Calculated properties

Q: What does MEAM (force field) give for hcp Co (space group P63/mmc)?
A: The mean atomic volume is 11.1 Å³ per atom.
In experiments on it, the volume is 11.08 Å³/atom (diffraction).

Task: estimate the PET-MAD-S 1.6 (machine-learned potential) result for tetragonal ordered Mg0.25Zn0.25Cd0.5Te (space group P-4m2) (2/2 SL).
Answer: mean atomic volume 33.0 Å³ per atom

Task: estimate the DFT-r2SCAN result for orthorhombic ordered In0.5Ga0.5Sb (space group C222).
Answer: mean atomic volume 25.6 Å³ per atom

Q: What does PET-OMAD-S (machine-learned potential) give for chalcopyrite AlAgS2?
A: The mean atomic volume is 20.7 Å³ per atom.
As measured, AlAgS2 (I-42d) has a volume of 20.80 Å³/atom (diffraction).